[HSE06 hybrid DFT] Ra₂MgH₂S₂ in Pnma, orthorhombic: energy of formation = -1.26 eV/atom
[DFT (PBEsol)] La₃Y₂Hf₅N₁₀ in C2/m, monoclinic: density = 10.03 g/cm³, energy above competing phases = 19 meV/atom, states at Fermi level = 0.24 per eV per atom
[HSE06+D3] HgGa₂S₄ (mercury thiogallate) in I4̄, tetragonal: volume = 21.8 Å³/atom; vs observed: volume = 22.21 Å³/atom (diffraction)
[r2SCAN meta-GGA] Zn₁₂InHfTi₄O₇N₁₁ in Pc, monoclinic: bulk modulus = 147 GPa
[G0W0 with spin-orbit coupling] ordered WTe₀.₅Se₁.₅ in P3̄m1, trigonal: calculated band gap = 0.71 eV
[r2SCAN meta-GGA] Zr₃Os₃SiP₂ in P6̄2m, hexagonal: shear modulus = 119 GPa, Young's modulus = 307 GPa
[r2SCAN+rVV10] MgZn2Cl6 in C2/c: shear modulus = 14 GPa, Young's modulus = 36 GPa
[HSE06 hybrid DFT] ordered AlSb₀.₃₇₅As₀.₆₂₅ in P4̄2m, tetragonal: calculated band gap = 1.36 eV